1. MgCdHf2O6 (magnesium cadmium hafnium oxide) (Pmn2_1): DFT-PBE calculated minimum vertical band gap 3.329 eV
2. zincblende GeSi: HSE06@PBE calculated minimum vertical band gap 2.771 eV
3. HfZrCl8 (hafnium zirconium chloride) (P2): PBE0@PBE calculated minimum vertical band gap 6.002 eV
4. zincblende beryllium sulfide (F-43m), uniaxial strain ∥ [001]: +0.75%: HSE06@PBE calculated minimum vertical band gap 6.764 eV
5. CaCdF4 (calcium cadmium fluoride) (R-3m): HSE06@PBE calculated minimum vertical band gap 6.603 eV
6. LiLu4AlSe8 (lithium lutetium aluminum selenide) (F-43m), +2.4% biaxial (110) strain at constant perpendicular cell length: HSE06@PBE calculated minimum vertical band gap 1.413 eV
7. Ge2Si3Sn (Imm2), (001) in-plane biaxial strain of +1%: HSE06@PBE calculated minimum vertical band gap 0.740 eV
8. SnPbS2 (tin lead sulfide) (P4/nmm): DFT (r2SCAN) calculated minimum vertical band gap 1.099 eV
9. CdZnO2 (cadmium zinc oxide) (P3m1), (0001) in-plane biaxial strain of +2.4%: HSEsol calculated minimum vertical band gap 1.404 eV
10. wurtzite GaP (P63mc): hybrid DFT (HSE06) calculated minimum vertical band gap 1.982 eV [expt.: GaP (wurtzite, P63mc): band gap 2.13 eV (nanostructure, 4 K)]
11. Ge4SSe3 (P2_1), uniaxial strain ∥ [010]: +2.4%: HSE06@PBE calculated minimum vertical band gap 1.528 eV
12. Si2N2O (Cmc21), +0.5% biaxial strain in the (001) plane: revPBE+D3(BJ) calculated minimum vertical band gap 5.418 eV
13. MoSSe (P-3m1): rev-vdW-DF2 calculated minimum vertical band gap 1.522 eV
14. AsIn4P3 (R3m), (0001) in-plane biaxial strain of -1%: DFT-PBEsol calculated minimum vertical band gap 0.224 eV
15. AlAs2In3P2 (R3m): DFT (LDA) (remark: doubtful: the gap is so narrow that the bands may be crossed or inverted) calculated minimum vertical band gap 0.099 eV
16. LaAgOSe (P3m1), on the lattice of LaAgOTe: hybrid DFT (HSE06) calculated minimum vertical band gap 0.559 eV
17. MgZnO2 (magnesium zinc oxide) (P4/mmm), (001) in-plane biaxial strain of +2%: WC calculated minimum vertical band gap 2.593 eV [expt.: MgZnO2 (alloy, P63mc): band gap 4.5 eV (film)]
18. AlB2InN4 (P-4m2): DFT-PBEsol calculated minimum vertical band gap 1.659 eV
19. Pb4STe3 (Pm): DFT-PBE calculated minimum vertical band gap 0.569 eV
20. Li2O6SbTa (R-3): HSE06@PBE calculated minimum vertical band gap 5.238 eV
21. delafossite copper indium oxide: PBEsol+D3 calculated minimum vertical band gap 0.622 eV
22. ScInN2 (R-3m), +1.5% uniaxial strain along [1-100]: DFT-PBEsol calculated minimum vertical band gap 2.336 eV
23. SnGa2O4 (tin gallium oxide) (Ama2): HSE06@PBE calculated minimum vertical band gap 4.103 eV
24. GeO7SiY2 (Cm), uniaxial strain ∥ [001]: +1%: HSE06@PBE calculated minimum vertical band gap 6.349 eV